1. ferroselite (iron diselenide), (010) slab, 11.6 Å film: GGA-PBEsol (remark: doubtful: the gap is so narrow that the bands may be crossed or inverted) calculated minimum direct energy gap 0.205 eV
2. ordered BiSbSe1.5Te1.5 (#6), two-dimensional structure, 1 layer: HSEsol calculated minimum direct energy gap 1.558 eV
3. (010) Ge2BiSbTe5 surface (#8), 6.1 Å film: r²SCAN calculated minimum direct energy gap 0.748 eV
4. magnesium germanium nitride (MgGeN2) (#156): GGA-PBE (remark: doubtful: the gap is so narrow that the bands may be crossed or inverted) calculated minimum direct energy gap 0.098 eV [experiment: MgGeN2 (Pna21): band gap 4.28 eV (film, optical transmittance)]